Calculated properties

r2SCAN gives filled skutterudite SmFe4P12 a bulk elastic modulus of 166 GPa.

r2SCAN predicts that cesium thallium bismuth fluoride (Cs2TlBiF6) (space group Fm-3m, no. 225) has a bulk elastic modulus of 33 GPa.

r2SCAN predicts that gadolinium lead nitride (Gd3PbN) (space group Pm-3m, no. 221) has a bulk elastic modulus of 86 GPa.

r²SCAN+rVV10 predicts that intermetallic NaTh7 (space group Fm-3m, no. 225) has a bulk elastic modulus of 53 GPa.

r2SCAN predicts that 1T-nickel ditelluride has a bulk elastic modulus of 44 GPa. In experiments on it, the bulk modulus is 53.3 GPa (synchrotron powder XRD at room temperature).

r²SCAN+rVV10 gives strontium nickel fluoride (SrNiF6) (space group R-3m, no. 166) a bulk elastic modulus of 74 GPa.

r2SCAN predicts that La2Pt (space group Pnma) has a bulk elastic modulus of 52 GPa.

r²SCAN+rVV10 predicts that thallium barium telluride (Tl4BaTe3) (space group R-3m, no. 166) has a bulk elastic modulus of 25 GPa.

r2SCAN predicts that B11 ZrAg has a bulk elastic modulus of 115 GPa.

r2SCAN gives Fe3CoB4 (space group Pmm2) a bulk elastic modulus of 258 GPa.

r²SCAN+rVV10 predicts that RbTi3O5N (space group C2/m) has a bulk elastic modulus of 79 GPa.

r2SCAN predicts that NiAs-type magnesium sulphide has a bulk elastic modulus of 74 GPa. Measurements on MgS (Fm-3m) find a bulk modulus of 78.9 GPa.

r2SCAN gives Cr3Ni (space group P4/mmm) a bulk elastic modulus of 128 GPa.

r2SCAN gives CaCu5-type LaNi5 (space group P6/mmm) a bulk elastic modulus of 147 GPa. Measurements on it find a bulk modulus of 127 GPa (hexagonal).

r2SCAN predicts that Re2Os5B4 (space group R-3m) has a bulk elastic modulus of 383 GPa.

r2SCAN predicts that yttrium magnesium boride (YMgB8) (space group Pmc21, no. 26) has a bulk elastic modulus of 160 GPa.

r2SCAN predicts that V2GaN (space group P63/mmc) has a bulk elastic modulus of 173 GPa.

r2SCAN predicts that intermetallic LaAgAu (space group Imm2, no. 44) has a bulk elastic modulus of 68 GPa.

r2SCAN predicts that tetragonal dimolybdenum boride has a bulk elastic modulus of 305 GPa. As measured, it has a bulk modulus of 310 GPa (powder, XRD in a diamond anvil cell to 40 GPa).

r2SCAN predicts that barium magnesium gallium nitride (BaMg2Ga2N4) (space group P4/m, no. 83) has a bulk elastic modulus of 128 GPa.

r2SCAN gives SrTi(BO3)2 (space group R-3) a bulk elastic modulus of 119 GPa.

r2SCAN predicts that magnesium aluminum silicide (MgAl2Si2) (space group P-3m1, no. 164) has a bulk elastic modulus of 70 GPa.

r²SCAN+rVV10 gives KAu2SbP2 (space group C2/c, no. 15) a bulk elastic modulus of 53 GPa.

r2SCAN predicts that intermetallic Co5Ni4Be11 (space group P4/mmm, no. 123) has a bulk elastic modulus of 200 GPa.

r2SCAN predicts that TiV2Ge2 (space group P4/mbm) has a bulk elastic modulus of 168 GPa.

r2SCAN gives ScBeAlC2 (space group P3m1) a bulk elastic modulus of 184 GPa.

r2SCAN gives iron nickel boride (FeNi3B2) (space group Fmm2, no. 42) a bulk elastic modulus of 257 GPa.

r2SCAN predicts that sodium tetrahydrogallate (space group C2221, no. 20) has a bulk elastic modulus of 13 GPa.

PBE predicts that erbium platinum silicide (ErPt2Si2) (space group P4/nmm, no. 129) has a bulk elastic modulus of 157 GPa.

PBE gives niobium molybdenum carbide (Nb4MoC5) (space group I4/m, no. 87) a bulk elastic modulus of 306 GPa.

r²SCAN+rVV10 predicts that LiTlPo (space group Pnma, no. 62) has a bulk elastic modulus of 25 GPa.

r2SCAN predicts that LaYMg4Si4 (space group P4/mmm) (no spin) has a bulk elastic modulus of 72 GPa.